Computed values

Crystal & Symmetry & Case & Functional & Remark & Result & experimental value \\
\hline
tetragonal Fe$_{3}$Co$_{3}$Pd$_{2}$ & P4mm, no. 99 & under 6 GPa pressure & TM & - & D(E) averaged from about 0.2 eV below to about 0.2 eV above E$_{F}$ 0.565 states/eV per atom; spin polarization near the Fermi level -48.88 %; maximum spin magnetic moment on a single atom 2.884 μB & - \\
tetragonal Ba$_{2}$MnTeO$_{6}$ & P4/mmm, no. 123 & - & r2SCAN meta-GGA & - & D(E) averaged from about 0.2 eV below to about 0.2 eV above E$_{F}$ 0.098 states/eV per atom; spin polarization near the Fermi level 37.32 %; maximum spin magnetic moment on a single atom 3.694 μB & Ba2MnTeO6 (Fm-3m): ordered moment 4.34 μB (for Mn, 2.1 K, neutron powder diffraction) \\
tetragonal MgTaCoAu & P4mm, no. 99 & - & DFT-LDA & - & D(E) averaged from about 0.2 eV below to about 0.2 eV above E$_{F}$ 0.773 states/eV per atom; Fermi-surface average of v$_{F}$ 3.349 10⁵ m/s & - \\
rhombohedral LaNi$_{4}$Sb$_{2}$ & R-3m, no. 166 & - & HSE06 hybrid DFT & - & D(E) averaged from about 0.2 eV below to about 0.2 eV above E$_{F}$ 0.454 states/eV per atom & - \\
tetragonal ZrPd$_{5}$Ga & P4/mmm, no. 123 & ε = +2% along [001], all other strain components zero & HISS & - & D(E) averaged from about 0.2 eV below to about 0.2 eV above E$_{F}$ 0.142 states/eV per atom; E$_{strain}$ 4.795 meV per atom; uniaxial stress σ (positive in tension) 4.545 GPa & - \\
tetragonal NaFeP & P4/nmm, no. 129 & under 1.5 GPa pressure & r2SCAN meta-GGA & - & D(E) averaged from about 0.2 eV below to about 0.2 eV above E$_{F}$ 0.367 states/eV per atom & - \\
monoclinic SnPTe$_{3}$ & P2$_{1}$/m, no. 11 & using the SnAsTe$_{3}$ cell parameters & TPSS & - & D(E) averaged from about 0.2 eV below to about 0.2 eV above E$_{F}$ 0.442 states/eV per atom & - \\
hexagonal HfCuIn & P-62m, no. 189 & under biaxial strain of +1% in the (0001) plane & r2SCAN-L & - & D(E) averaged from about 0.2 eV below to about 0.2 eV above E$_{F}$ 0.384 states/eV per atom; E$_{strain}$ 1.605 meV per atom; ⟨σ$_{∥}$⟩ (tension positive) 1.459 GPa & - \\
TlInCdGeTe4 & I222 & on the lattice of TlInCdGeSe4 & DFT-LDA & - & D(E) averaged from about 0.2 eV below to about 0.2 eV above E$_{F}$ 0.142 states/eV per atom & - \\
rhombohedral Pt$_{3}$Te$_{2}$ & R32, no. 155 & - & r2SCAN meta-GGA & - & D(E) averaged from about 0.2 eV below to about 0.2 eV above E$_{F}$ 0.300 states/eV per atom & - \\
hexagonal W$_{4}$AuGeC$_{2}$ & P-6m2, no. 187 & using the Cr$_{4}$AuGeC$_{2}$ cell parameters & DFT-LDA & - & D(E) averaged from about 0.2 eV below to about 0.2 eV above E$_{F}$ 0.556 states/eV per atom & - \\
monoclinic Na$_{4}$CdZnSn$_{2}$ & C2/m, no. 12 & - & optB86b-vdW & - & D(E) averaged from about 0.2 eV below to about 0.2 eV above E$_{F}$ 0.191 states/eV per atom & - \\
trigonal RuAgCo & P3m1, no. 156 & - & r2SCAN meta-GGA & - & D(E) averaged from about 0.2 eV below to about 0.2 eV above E$_{F}$ 0.749 states/eV per atom; spin polarization near the Fermi level -15.61 %; maximum spin magnetic moment on a single atom 2.049 μB & - \\
tetragonal YGe$_{2}$ & I4$_{1}$/amd, no. 141 & under biaxial strain of -1% in the (001) plane & BLYP & - & D(E) averaged from about 0.2 eV below to about 0.2 eV above E$_{F}$ 0.354 states/eV per atom & - \\
hexagonal WTi$_{2}$S$_{4}$Se$_{2}$ & P-6m2, no. 187 & - & rev-vdW-DF2 & - & D(E) averaged from about 0.2 eV below to about 0.2 eV above E$_{F}$ 0.412 states/eV per atom & - \\
tetragonal Ta$_{3}$Pd$_{2}$ & I4/mmm, no. 139 & under biaxial strain of +1.5% in the (100) plane & WC & - & D(E) averaged from about 0.2 eV below to about 0.2 eV above E$_{F}$ 0.704 states/eV per atom & - \\
tetragonal TiPd$_{2}$ & I4/mmm, no. 139 & under 5 GPa pressure & AM05 & - & D(E) averaged from about 0.2 eV below to about 0.2 eV above E$_{F}$ 0.676 states/eV per atom; Fermi-surface average of v$_{F}$ 3.368 10⁵ m/s & - \\
A15 V3Ge & Pm-3n & +3.6% shear strain between [110] and [001] & DFT (PBEsol) & - & D(E) averaged from about 0.2 eV below to about 0.2 eV above E$_{F}$ 1.467 states/eV per atom; E$_{strain}$ 1.738 meV per atom; shear stress σ$_{s}$ 1.827 GPa & - \\
trigonal Ge$_{6}$SiC & P3m1, no. 156 & under biaxial strain of -3.6% in the (0001) plane & r2SCAN meta-GGA & - & D(E) averaged from about 0.2 eV below to about 0.2 eV above E$_{F}$ 0.086 states/eV per atom; E$_{strain}$ 34.99 meV per atom; ⟨σ$_{∥}$⟩ (tension positive) -8.134 GPa & - \\
monoclinic BaPd$_{2}$Sb$_{2}$ & C2/m, no. 12 & under 3 GPa pressure & SOGGA & - & D(E) averaged from about 0.2 eV below to about 0.2 eV above E$_{F}$ 0.433 states/eV per atom & - \\
hexagonal Hf$_{6}$SnBi$_{2}$ & P-62m, no. 189 & uniaxial strain ∥ [0001]: +3% & r2SCAN meta-GGA & - & D(E) averaged from about 0.2 eV below to about 0.2 eV above E$_{F}$ 0.344 states/eV per atom; E$_{strain}$ 6.877 meV per atom; uniaxial stress σ (positive in tension) 3.283 GPa & - \\
tetragonal Nb$_{5}$CoZn$_{4}$ & P4/mmm, no. 123 & - & r2SCAN meta-GGA & - & D(E) averaged from about 0.2 eV below to about 0.2 eV above E$_{F}$ 0.608 states/eV per atom; spin polarization near the Fermi level -6.62 %; polycrystalline shear modulus in the Voigt-Reuss-Hill approximation 69.04 GPa; aggregate Young's modulus Y (VRH) 179.8 GPa; elastic stiffness constant C$_{11}$ 236.7 GPa; elastic stiffness constant C$_{12}$ 95.06 GPa & - \\
orthorhombic Nb$_{4}$Au & Fmmm, no. 69 & - & r2SCAN meta-GGA & - & D(E) averaged from about 0.2 eV below to about 0.2 eV above E$_{F}$ 0.880 states/eV per atom & - \\
hexagonal SrGa$_{2}$As$_{2}$ & P6$_{3}$/mmc, no. 194 & using the SrGa$_{2}$P$_{2}$ cell parameters & optB88-vdW & - & D(E) averaged from about 0.2 eV below to about 0.2 eV above E$_{F}$ 0.006 states/eV per atom & - \\
trigonal Cu$_{2}$AsCl & P3m1, no. 156 & under 3 GPa pressure & PBEsol+D3(BJ) & - & D(E) averaged from about 0.2 eV below to about 0.2 eV above E$_{F}$ 0.323 states/eV per atom; Fermi-surface average of v$_{F}$ 5.649 10⁵ m/s & - \\
orthorhombic CrIrTe & Cmcm, no. 63 & under 6 GPa pressure & r2SCAN+rVV10 & - & D(E) averaged from about 0.2 eV below to about 0.2 eV above E$_{F}$ 0.376 states/eV per atom & - \\
Cu3Au-type VIr$_{3}$ & - & under 2 GPa pressure & DFT (PBEsol) & - & D(E) averaged from about 0.2 eV below to about 0.2 eV above E$_{F}$ 0.550 states/eV per atom; Fermi-surface average of v$_{F}$ 4.761 10⁵ m/s; polycrystalline shear modulus in the Voigt-Reuss-Hill approximation 244.2 GPa; aggregate Young's modulus Y (VRH) 599.5 GPa; elastic stiffness constant C$_{11}$ 613.2 GPa; elastic stiffness constant C$_{12}$ 243.4 GPa & - \\
monoclinic La$_{2}$Pd$_{4}$Pt$_{2}$Ga & C2/m, no. 12 & - & WC & - & D(E) averaged from about 0.2 eV below to about 0.2 eV above E$_{F}$ 0.384 states/eV per atom & - \\
Fe4Ir2GaSi & P-4m2 & - & LAK & - & D(E) averaged from about 0.2 eV below to about 0.2 eV above E$_{F}$ 0.505 states/eV per atom; spin polarization near the Fermi level -35.40 %; maximum spin magnetic moment on a single atom 3.064 μB & - \\
hexagonal PdNi$_{3}$Si$_{2}$ & P-6m2, no. 187 & using the CoNi$_{3}$Si$_{2}$ cell parameters & optB88-vdW & - & D(E) averaged from about 0.2 eV below to about 0.2 eV above E$_{F}$ 0.509 states/eV per atom & - \\
cubic MoCr$_{4}$Mg & F-43m, no. 216 & - & DFT-LDA & - & D(E) averaged from about 0.2 eV below to about 0.2 eV above E$_{F}$ 0.463 states/eV per atom & - \\
trigonal Nb$_{4}$W$_{2}$Mo$_{3}$ & P-3m1, no. 164 & - & BEEF-vdW & doubtful & D(E) averaged from about 0.2 eV below to about 0.2 eV above E$_{F}$ 0.589 states/eV per atom & - \\